Calculated properties

| Compound | Symmetry | System | Theory | Remark | Volume [Å³ per atom] | experimental value |
|---|---|---|---|---|---|---|
| CAuClSe | Cmcm | -1% biaxial strain in the (010) plane | SevenNet-0+D3(BJ) (machine-learned potential) | doubtful: it relaxed to a cell whose proportions differ from the given one's by over 8% | 31.3 | - |
| Cs3Rb2AuBiSb | R3m | - | MS0 | - | 45.1 | - |
| Ba2MnWO6 | Fm-3m | under 10 GPa pressure | PBEsol | doubtful | 12.3 | - |
| Pb4SnSe2Te3 | R3m | under 4 GPa pressure | MACE-MPA-0 (machine-learned potential) | - | 30.1 | - |
| Ta4TiC5 | R-3m | - | vdW-DF3-opt1 | - | 10.8 | - |
| Ir4CuPt3 | Fmm2 | - | PET-OMat-S (machine-learned potential) | - | 14.7 | - |
| Nb2MoO8 | Cmm2 | +1% biaxial strain in the (001) plane | PBEsol | - | 14.1 | - |
| RuMo2SiN2 | P4mm | - | PBEsol | - | 11.2 | - |
| A-type La2O3 | - | - | LDA+U | - | 15.5 | La2O3 (Ia-3): volume 18.62 Å³/atom (diffraction) |
| Ta2GaC | R-3m | - | HSE06 | - | 14.4 | - |
| Y2Fe2In | Cmmm | +0.8% biaxial strain parallel to (010) | r2SCAN+rVV10 | - | 20.6 | - |
| HfSiO4 | Cmmm | +1.2% biaxial strain parallel to (010) | r2SCAN | - | 10.3 | unstrained HfSiO4 (I41/amd): volume 10.73 Å³/atom (diffraction) |
| AlB2N2P | P3m1 | - | PET-OMAD-S (machine-learned potential) | - | 9.4 | - |
| Ga2BN3 | Imm2 | - | GAM | - | 9.8 | - |
| ZrNbMn2 | P4/mmm | - | PBEsol | - | 14.7 | - |
| beta-Ga2Se3 | - | -0.5% axial strain in the [010] direction | PBEsol | - | 24.4 | unstrained Ga2Se3 (Cc): volume 24.56 Å³/atom (diffraction) |
| Zr2WTi2C5 | R3m | +2% axial strain in the [0001] direction | PET-OMat-S (machine-learned potential) | - | 11.5 | - |
| Fe2PdMn6 | C2/m | +1.6% biaxial strain parallel to (001) | MACE-MPA-0 (machine-learned potential) | not the ground state | 12.2 | - |
| PdZnC4N4 | P42/mcm | under 3 GPa pressure | PET-OMat-S (machine-learned potential) | - | 17.3 | - |
| C7H4Br2Se | P21/m | - | r2SCAN+D3(BJ) | - | 14.3 | - |
| Xe | Im-3m | under 1.5 GPa pressure | rVV10 | - | 47.3 | - |
| MgSe | P63/mmc | - | r2SCAN+rVV10 | - | 24.3 | - |
| Al2NbVO8 | Pmma | +2.4% biaxial strain parallel to (001) | PBEsol | - | 11.6 | - |
| Mo3Si2 | P4/mbm | - | r2SCAN+D3(BJ) | - | 14.0 | - |
| Ta2Re | I4/mmm | - | r2SCAN | - | 16.8 | - |
| VPd7 | I4/mmm | +2% biaxial strain parallel to (110) | r2SCAN | - | 15.0 | - |
| Sb4SSe3Te2 | R3m | - | r2SCAN+D3(BJ) | - | 28.2 | - |
| ScPdSn | P-62m | -2% axial strain in the [0001] direction | PBEsol | - | 18.8 | - |
| NaBa2Fe2N3 | C2/c | - | r2SCAN | - | 18.1 | - |
| PtAuAg10 | Cm | +1.6% axial strain in the [010] direction | EAM (force field) | - | 16.9 | - |
| TaNbO4 | Pmn21 | at 10 GPa | r2SCAN | - | 11.4 | - |
| Cd2Hg5S7 | R3m | - | Stillinger-Weber (force field) | - | 25.0 | - |